tetragonal TaCo3 [#139] was studied in DFT (r2SCAN), where its volume per atom equals 12 A^3/atom. As measured, TaCo3 (Pm-3m) has a volume of 12.36 Å³/atom (diffraction). monoclinic Mn2Fe2OsF15 [#9] was studied in r2SCAN+U (remark: the magnetic order is undecided), where its net spin moment equals 0.0 μ_B/atom. trigonal CaMgBe4P4 [#164] was studied in AFQMC on cohesion (with the RPA's size correction), where its AFQMC cohesive energy equals 3.90 eV per atom and its correlation fraction of the cohesive energy (E_coh^corr/E_coh) equals 37 %. Within DFT (r2SCAN), orthorhombic Nb5Co4Ge [#74] is found to have a net spin moment of 0.3 μ_B/atom. Within DFT (r2SCAN), Ca2NF [R-3m] is found to have an elastic shear modulus of 48 GPa and a Young's modulus (Y) of 120 GPa. Within r2SCAN+rVV10, orthorhombic Nb3MnP4 [#58] is found to have a maximum local magnetic moment of 3.54 Bohr magnetons, a magnetisation μ0M of 0.00 T, an absolute DOS spin polarization at EF of 0.00 % and an energy change from FM to the most stable non-FM ordering of -16 meV per magnetic atom. Within DFT (r2SCAN), monoclinic Ti2NbAl2 [#12] is found to have a maximum local magnetic moment of 0.80 Bohr magnetons, a magnetisation μ0M of 0.07 T, an absolute DOS spin polarization at EF of 2 % and an energy change from FM to the most stable non-FM ordering of 6 meV per magnetic atom. Within DFT (r2SCAN), TiVRu4Ge2 [R-3m] is found to have a ΔEf of -0.6 eV per atom. triclinic Cu4WSe5 [#2] was studied in r2SCAN+rVV10, where its net spin moment equals 0.0 μ_B/atom. tavorite-type V(PO4)F was studied in hybrid DFT (HSE06), where its calculated VBM–CBM gap equals 2.8 eV. Within DFT (r2SCAN), cubic BaTcO3(100) [#221] is found to have a surface energy γ of 1.3 J m⁻². Within DFT (r2SCAN), GdRuO4 [P-1] is found to have an energy of the lowest non-altermagnetic order relative to the lowest altermagnetic order of -1.1 meV per magnetic atom. Within DFT (PBEsol), hexagonal Zr3O [#180] is found to have a density of 6.90 g/cc, an energy relative to competing phases of 22 meV per atom and a density of states at the Fermi energy of 0.63 per eV per atom. The (101) face of kotoite (Mg3(BO3)2) was studied in DFT (r2SCAN), where its surface energy γ equals 0.9 J m⁻². Within DFT (r2SCAN), tetragonal Mn2CoAl [#136] is found to have a net spin moment of 0.0 μ_B/atom. Measurements on Mn2CoAl (F-43m) find a net moment of 0.482 μB/atom (on a polycrystal). Within DFT (r2SCAN), tetragonal BaGa2GeSe6 [#90] (ISPIN = 1) is found to have a volume per atom of 31 A^3/atom.